Simulation summary

Formula	Symmetry	Case	Functional	Volume [Å³ per atom]	expt.
cubic silver(I) oxide	Pn3̄m	under biaxial strain of -2.4% in the (001) plane	PBE	19	unstrained Ag2O (Pn-3m): volume 17.98 Å³/atom (diffraction)
Ni₂Cu₃Al₂	R3m	under biaxial strain of -1% in the (0001) plane	PBEsol	12	-